HSE06@PBE gives defect chalcopyrite zinc thiogallate (+1% uniaxial strain along [100]) a computed Eg of 3.4 eV.

DFT (PBE) predicts that PbCdSe2 [R3m, #160] has a computed Eg of 0.9 eV.

HSE06@PBE gives InB7N8 [Amm2, #38] a computed Eg of 1.8 eV.

r2SCAN meta-GGA gives TaNb2N3 [P-6m2, #187] a computed Eg of 0.0 eV.

DFT-LDA gives TaCrMo2N4 [P-6m2] a computed Eg of 0.0 eV.

DFT (PBEsol) predicts that Al2PN [P-4m2] (on the lattice of Ga2PN) has a computed Eg of 0.0 eV.

HSE03 predicts that Ba2ZrTiO6 [P4/mmm, #123] has a computed Eg of 3.4 eV. In the lab, Ba2ZrTiO6 (alloy, Pm-3m) shows a band gap of 3.3 eV (diffuse reflectance).

DFT-LDA gives rutile SnO2 [P42/mnm] a computed Eg of 0.7 eV. As measured, it has a band gap of 3.6 eV (n-type).

PBE0 predicts that Mg2GeSiN4 [Pc, #7] (+2.25% uniaxial strain along [100], other dimensions held) has a computed Eg of 5.6 eV.

r2SCAN meta-GGA gives GaAlO3 [R3c, #161] (+1% biaxial strain in the (0001) plane, other dimensions held) a computed Eg of 4.8 eV. Experimentally, GaAlO3 (alloy, R-3c) has a band gap of 6.45 eV (film, XPS energy-loss onset).

HSE06@PBE gives a sheet of TeI (-0.75% biaxial strain in its plane) a computed Eg of 1.5 eV.

r2SCAN meta-GGA predicts that Hf3Co4Ni2Si6 [F222, #22] has a computed Eg of 0.0 eV.

DFT (PBE) predicts that PtNi5Si3 [Amm2, #38] (+2.4% biaxial strain in the (001) plane, other dimensions held) has a computed Eg of 0.0 eV.

HSEsol predicts that TiSiO4 [Pmma] has a computed Eg of 4.9 eV.

r2SCAN meta-GGA predicts that SnMoS4 [P-6m2, #187] has a computed Eg of 0.2 eV.

HSE06 hybrid DFT gives an ultrathin sheet of Sn2ZrS6 a computed Eg of 1.8 eV.